First-principles data

1. Ba$_2$AgAs [R$\bar{3}$m]: DFT-HSE06 lowest q = 0 optical phonon frequency ν$_{opt}$ (minus sign if imaginary) 49.39 cm⁻¹
2. Ni$_3$Sn$_4$ [C2/m], at 20 GPa: PET-OMat-S (machine-learned potential) (remark: without LO-TO splitting) highest Γ-point phonon frequency 309 cm⁻¹
3. Ta$_2$Al [P6$_3$/mmc]: DFT-PBEsol volume 16.7 Å^3/atom
4. SrRuTeO$_6$ [P312], at 10 GPa: MACE-MPA-0 (machine-learned potential) lowest q = 0 optical phonon frequency ν$_{opt}$ (minus sign if imaginary) 117.9 cm⁻¹
5. Hf$_2$CoZnGe$_2$ [P3m1]: MACE-MPA-0 (machine-learned potential) stiffness matrix element C44 85.01 GPa, Poisson's ratio (Voigt–Reuss–Hill average) 0.283, aggregate compressional wave velocity V$_P$ 4.691 km s⁻¹, transverse acoustic velocity v$_T$ in polycrystalline form 2.579 km s⁻¹, elastic Debye temperature θ$_D$ 338.0 K
6. ordered Ba$_{0.25}$Ca$_{0.75}$Se [P4/mmm]: DFT-HSE06 calculated VBM–CBM gap 2.88 eV
7. Au$_3$Cu [P4/mmm]: TPSS average DOS within approximately ±0.2 eV of the Fermi level 0.290 states/eV per atom, average Fermi velocity 11.19 10⁵ m/s
8. ZrCu2In [Fm-3m]: PET-OMAD-S (machine-learned potential) (remark: without LO-TO splitting) highest Γ-point phonon frequency 190 cm⁻¹
9. alpha-KHF2 [I4/mcm]: PET-MAD-S 1.6 (machine-learned potential) enthalpy of formation -2.44 eV/atom [experiment: formation enthalpy -221.72 kcal/mol, or -2.4037 eV/atom (α, 298 K)]
10. CoCuAl$_2$ [Imm2]: DFT-HSE06 bulk modulus B$_0$ 153 GPa
11. Cs$_2$RbAuC$_4$N$_4$ [Cc]: DFT-PBEsol electron effective mass m* 2.42 m₀
12. CdInGaSe$_2$Te$_2$ [C2]: AK13 calculated minimum direct energy gap 2.040 eV
13. L12 HfPt$_3$, (001)-plane biaxial strain: -1.5%: DFT-r2SCAN average DOS within approximately ±0.2 eV of the Fermi level 0.058 states/eV per atom, energy relative to the unstrained structure 9.336 meV atom⁻¹, mean in-plane stress (negative in compression) -6.363 GPa
14. cobalt monogermanide [Pnma], (010)-plane biaxial strain: -3%: MS-B86bl calculated VBM–CBM gap 0.00 eV [experiment: unstrained CoGe (P213): band gap 0 eV (metallic, no gap)]
15. ScInZr$_2$C$_4$ [Cmmm], fixed ScInZr$_2$N$_4$ cell: DFT-PBEsol calculated VBM–CBM gap 0.00 eV
16. Cu$_2$SiO$_3$ [Cmc2$_1$]: PET-MAD-S 1.6+D3(BJ) (machine-learned potential) (remark: without LO-TO splitting) highest Γ-point phonon frequency 1178 cm⁻¹
17. Ir$_2$CuAl$_4$ [R$\bar{3}$m]: TM average DOS within approximately ±0.2 eV of the Fermi level 0.259 states/eV per atom
18. Cd$_3$Zn$_3$S$_2$Te$_4$ [P3m1], sheared by +3.38% between the [1$\bar{1}$00] and [0001] axes: PET-OMAD-S (machine-learned potential) lowest q = 0 optical phonon frequency ν$_{opt}$ (minus sign if imaginary) 20.41 cm⁻¹
19. Y2In3Ga3N8 [P3m1]: PET-MAD-S 1.6 (machine-learned potential) Hill-averaged shear modulus G$_H$ 48.24 GPa, polycrystalline Young's modulus (Hill) 129.9 GPa, stiffness matrix element C11 219.2 GPa, stiffness matrix element C12 96.76 GPa, stiffness matrix element C13 96.19 GPa, stiffness matrix element C33 252.8 GPa
20. thortveitite-type scandium disilicate, (100)-plane biaxial strain: -1.5%: DD-RSH-CAM calculated VBM–CBM gap 8.85 eV
21. YZnPO [R$\bar{3}$m]: PET-OMat-S (machine-learned potential) average κ$_L$ at 300 K 6.249 W/(m·K), in-plane (⊥ c) lattice thermal conductivity at 300 K 7.476 W/(m·K), lattice contribution to the c-axis thermal conductivity at 300 K 3.794 W/(m·K), directionally averaged lattice thermal conductivity at 300 K without isotope scattering 6.348 W/(m·K)
22. IrPdO4 [Cmmm], +2.25% biaxial strain in the (001) plane, other dimensions held: DFT-PBEsol average DOS within approximately ±0.2 eV of the Fermi level 0.714 states/eV per atom, spin polarization around the Fermi energy 9.73 %, largest atomic spin magnetic moment 0.241 μB
23. Ti$_2$AlC [R3m]: DFT-PBEsol basal-plane ρ$_e$-ph at 300 K 9.634 μΩ·cm, c-axis ρ$_e$-ph at 300 K 71.19 μΩ·cm, electron-phonon coupling constant λ 0.160, electronic MFP λ$_e$ (T = 300 K) 14.12 nm [experiment: Ti2AlC (211 MAX phase, P63/mmc): resistivity 36 μΩ cm (300 K); Ti2AlC (P63/mmc): resistivity 22.6 μΩ cm (298 K, electrical conductivity)]
24. Hf$_2$WS$_3$Te$_3$ [P3m1]: EV93 average DOS within approximately ±0.2 eV of the Fermi level 0.293 states/eV per atom